rutile germanium oxide, under biaxial strain of +1.5% in the (001) plane, other dimensions fixed by DFT (PBE) (remark: doubtful) -> static relative permittivity 17.6; vs expt.: unstrained GeO2 (P42/mnm): static permittivity = 14.5 (single crystal, in the basal plane, infrared reflectance)
Al$_4$PAs$_2$Sb (space group Pmm2, #25) by DFT (PBEsol) (remark: doubtful) -> static relative permittivity 12.1
ScGaGeSiO7 (space group P1) by r2SCAN meta-GGA -> static relative permittivity 10.8
SrPbTi$_2$O$_6$ (space group I4mm, #107) by DFT (PBE) -> static relative permittivity 94.5; vs expt.: SrPbTi2O6 (alloy, P4mm): static permittivity = 813 (298 K, dielectric measurement at 100 Hz)
MgZnSe$_2$ (space group P3m1, #156), (0001) in-plane biaxial strain of -0.8% by DFT (PBEsol) -> static relative permittivity 8.7
Ba$_3$SrTe$_4$ (space group Pm-3m, #221), uniaxially strained by +2% along [110] by r2SCAN meta-GGA -> static relative permittivity 12.2
cadmium(II) sulfide (space group P6$_3$/mmc, #194), uniaxially strained by +2% along [11-20] by DFT (PBEsol) (remark: doubtful) -> static relative permittivity 31.3; vs expt.: unstrained CdS (P63mc): static permittivity = 9.53 (compressional-mode transducer orientation)
CaZnCl4 (space group P2/m) by PBE+D3(BJ) -> static relative permittivity 10.7
BiSbO4 (space group Cmmm), +2.4% uniaxial strain along [001] by DFT (PBE) -> static relative permittivity 25.3; vs expt.: unstrained BiSbO4 (C2/c): static permittivity = 20.1 (powder, dielectric measurement at 1 MHz)
GaAl2B3N6 (space group P3m1) by DFT (PBEsol) -> static relative permittivity 10.2
γ-gallium(II) selenide, (0001) in-plane biaxial strain of -2% by PBE+D3(BJ) (remark: doubtful) -> static relative permittivity 10.0; vs expt.: unstrained GaSe (phase not stated): static permittivity = 10.6 (in the basal plane)
PbClBr (space group P4/nmm, #129) by DFT (PBE) -> static relative permittivity 45.6
SnSSe (space group P6$_3$mc, #186), under biaxial strain of +1.6% in the (0001) plane, other dimensions fixed by PBE+D3(BJ) (remark: doubtful) -> static relative permittivity 18.9
Ba$_2$ZrTiO$_6$ (space group Fm-3m, #225) by DFT (PBE) -> static relative permittivity 270.8
Mg$_2$ZnO$_3$ (space group P-3m1, #164) by DFT (PBEsol) -> static relative permittivity 9.4
GeSi5N8 (space group Pm), -2.4% biaxial strain in the (100) plane by r2SCAN meta-GGA -> static relative permittivity 7.9
4H-SnS2 (space group P63mc), +0.8% biaxial strain in the (0001) plane by PBE+D3(BJ) -> static relative permittivity 15.4; vs expt.: unstrained SnS2 (P-3m1): static permittivity = 6.2 (along c, infrared reflectivity)
double perovskite Ba$_2$LuNbO$_6$ by DFT (PBE) (remark: doubtful) -> static relative permittivity 47.8
WMoO$_6$ (space group Amm2, #38) by DFT (PBE) (remark: doubtful) -> static relative permittivity 118.4
geikielite (MgTiO3) (space group R-3) by DFT-LDA -> static relative permittivity 17.7; vs expt.: static permittivity = 17 (ceramic, at 5 GHz)
Ba2OS (space group R-3m), +1% biaxial strain in the (0001) plane by DFT (PBEsol) -> static relative permittivity 44.1
MgAl2O4 spinel (space group Fd-3m), -1% biaxial strain in the (001) plane by DFT (PBEsol) -> static relative permittivity 8.1; vs expt.: unstrained MgAl2O4 (spinel, Fd-3m): static permittivity = 8.4 (single crystal, 298 K, at 1 MHz)
WMoS$_4$ (space group P-6m2, #187), uniaxially strained by +2.4% along [0001] by PBE+D3(BJ) -> static relative permittivity 11.8
BaI2 (space group Fm-3m) by DFT (PBE) -> static relative permittivity 9.4